Calculated properties

According to DFT-PBEsol, La2PdZnAs2O2 (P-4m2, tetragonal) has a calculated band gap of 0.00 eV.
According to PBEsol+DMFT, MgFePd6 (P4/mmm) has a calculated band gap of 0.00 eV.
According to BEEF-vdW, Sc2MnTiO6 (R3, rhombohedral) has a calculated band gap of 1.42 eV.
When AgGaS2 (I-42d) is measured, the band gap is 2.73 eV. According to SG4, tetragonal AgGaS2 has a calculated band gap of 1.02 eV.
As measured, ZnSnP2 (chalcopyrite, I-42d) has a band gap of 1.45 eV. According to B1WC, ZnSnP2 (Aem2, orthorhombic) has a calculated band gap of 1.28 eV.
At the DFT-PBEsol level, IrRu3 (Pm-3m, cubic) shows a calculated band gap of 0.00 eV.
At the vdW-DF-cx level, δ′-Ti2N shows a calculated band gap of 0.00 eV.
At the DFT-HSE06 level, Ni4AgPdSn8 (C2/m, monoclinic) (-3% biaxial strain in the (001) plane) shows a calculated band gap of 0.00 eV.
According to MS1, InMn2Rh3 (P4/mmm) has a calculated band gap of 0.00 eV.
At the DFT-HSE06 level, Pd7Cu (Fmmm, orthorhombic) shows a calculated band gap of 0.00 eV.
At the r²SCANh level, C6H6AlIO2 (P-1, triclinic) (at 1 GPa) shows a calculated band gap of 3.83 eV.
As measured, CdSe (P63mc) has a band gap of 1.74 eV (α, 298 K). According to DFT-HSE06, wurtzite CdSe has a calculated band gap of 1.53 eV.
According to DFT-HSE06, Ga8P7Sb (I-42m, tetragonal) has a calculated band gap of 1.89 eV.
Measurements on N2 (Pa-3) find an optical gap of 8.5 eV (film, 6 K, VUV absorption). At the r²SCANh level, N (Immm) (at 1.5 GPa) shows a calculated band gap of 8.56 eV.
According to DFT-HSE06, RhRu6 (R-3m) has a calculated band gap of 0.00 eV.
According to DFT (LDA), MoTiS2Te2 (P-6m2, hexagonal) has a calculated band gap of 0.00 eV.
According to OFR2, TlGeTe3 (P21/m) (at 1.5 GPa) has a calculated band gap of 0.00 eV.
At the BEEF-vdW level, Y4Si5Ge (C2/m, monoclinic) (-0.5% uniaxial strain along [001]) shows a calculated band gap of 0.00 eV.
At the HISS level, Ba3MgTa2O9 (P-3m1) (at 6 GPa) shows a calculated band gap of 5.78 eV.
According to DFT-HSE06, TiWNiCu (Pm, monoclinic) has a calculated band gap of 0.00 eV.
According to DFT-PBEsol, Cu2ZnSnS4 (I-4) (at 4 GPa) has a calculated band gap of 0.27 eV.
When Kr (solid) is measured, the band gap is 11.6 eV (between occupied and unoccupied single-particle bands). According to DD-RSH-CAM, Kr (Fm-3m, cubic) has a calculated band gap of 12.56 eV.
At the GW (G₀W₀@PBE) level, alpha-CsPbI3 (Pm-3m) shows a calculated band gap of 2.06 eV.
According to MGGAC, tetragonal CHN (at 2 GPa) has a calculated band gap of 7.33 eV.
According to PBEsol+D3, C3H7PO2 (P-1, triclinic) (at 4 GPa) has a calculated band gap of 3.70 eV.
At the DFT-PBEsol level, BaCuTiH6 (F-43m, cubic) (on the lattice of SrCuTiH6) shows a calculated band gap of 0.00 eV.
At the HSE12s level, LiCu3 (Pm-3m, cubic) shows a calculated band gap of 0.00 eV.
According to GW (G₀W₀@HSE06), thortveitite-type In2Si2O7 (at 10 GPa) has a calculated band gap of 6.11 eV.
According to HSE12, C6H3F3 (C2/c, monoclinic) (at 3 GPa) has a calculated band gap of 5.70 eV.
According to DFT-PBEsol, CuAgAl2S3Te (P1) (P1 order with 67% unlike pairs) has a calculated band gap of 1.25 eV.
According to DFT-PBEsol, Zn2LaBiO6 (R-3, rhombohedral) has a calculated band gap of 1.67 eV.
At the r²SCAN-L level, TaAsP (P2/c, monoclinic) (-0.8% uniaxial strain along [010]) shows a calculated band gap of 0.00 eV.